We ran PBEsol on SnMn2Ti (Ama2, orthorhombic) and found that its cell volume per atom is 14.5 Å^3/atom.
We ran PET-OMAD-S (machine-learned potential) on ordered AlP0.5As0.5 (Cm, monoclinic) and found that its cell volume per atom is 21.6 Å^3/atom.
We ran SevenNet-l3i5 (machine-learned potential) on Pb2Sb3AsO12 (P312, trigonal) and found that its cell volume per atom is 14.8 Å^3/atom.
When Ta2LiKO6 (R3, rhombohedral) is calculated with PBEsol, the cell volume per atom is 12.3 Å^3/atom.
When Rb2Mg8YLuSb8 (C2/m) is calculated with PBE, the cell volume per atom is 30.2 Å^3/atom.
When ZrTi2VC2N2 (P2/m) is calculated with MACE-MPA-0 (machine-learned potential), the cell volume per atom is 10.3 Å^3/atom.
We ran PBEsol on omega-Zr (P6/mmm, hexagonal) and found that its cell volume per atom is 22.1 Å^3/atom. In the lab, Zr (Im-3m) shows a volume of 23.72 Å³/atom (diffraction).
When S (Pm-3m, cubic) is calculated with PBE, the cell volume per atom is 17.3 Å^3/atom. When S (Fddd) is measured, the volume is 25.76 Å³/atom (298 K, diffraction).
We ran PBEsol on ordered ZnSe0.5S0.5 (P-4m2, tetragonal) and found that its cell volume per atom is 20.8 Å^3/atom.
We ran PBEsol on WMoP2As2 (P1) and found that its cell volume per atom is 15.6 Å^3/atom.
We ran PBEsol on SnSi7 (R3) and found that its cell volume per atom is 19.3 Å^3/atom.
We ran PET-OMAD-S (machine-learned potential) on Cu4Cd2Sn2Te7S (Cm) and found that its cell volume per atom is 28.3 Å^3/atom.
We ran PET-OMat-S (machine-learned potential) on Al4Li9 (P-1, triclinic) and found that its cell volume per atom is 16.5 Å^3/atom. Experiment gives Al4Li9 (C2/m) a volume of 17.14 Å³/atom (diffraction).
We ran PET-OMat-S (machine-learned potential) on ZnNiS4 (P21/c, monoclinic) and found that its cell volume per atom is 16.5 Å^3/atom.
We ran LDA on Nb4LiK3O12 (R3m, rhombohedral) and found that its cell volume per atom is 12.4 Å^3/atom.
We ran Stillinger-Weber (force field) on Hg2Cd3S3Se2 (R3m, rhombohedral) and found that its cell volume per atom is 26.1 Å^3/atom.
We ran PET-MAD-S 1.6 (machine-learned potential) on MoGe (P6/mmm, hexagonal) and found that its cell volume per atom is 17.8 Å^3/atom.
When NiCuTe2 (P-3m1, trigonal) is calculated with PET-OMat-S (machine-learned potential), the cell volume per atom is 19.6 Å^3/atom.
When FePt (R-3m, rhombohedral) is calculated with EAM (force field), the cell volume per atom is 12.6 Å^3/atom. In experiments on FePt (P4/mmm), the volume is 13.70 Å³/atom (diffraction).
We ran MACE-MPA-0 (machine-learned potential) on Mg2PbO4 (Fd-3m) and found that its cell volume per atom is 12.4 Å^3/atom.
We ran PBE+D3 on Janus SnSSe (P3m1) and found that its cell volume per atom is 25.0 Å^3/atom.
When GaAl5In6P10As2 (P1, triclinic) is calculated with PBE, the cell volume per atom is 23.9 Å^3/atom.
When Ni3Pd2 (C2/m, monoclinic) is calculated with MACE-MPA-0 (machine-learned potential), the cell volume per atom is 12.8 Å^3/atom.
We ran PBE on Si3C2Ge (C2221) and found that its cell volume per atom is 13.6 Å^3/atom.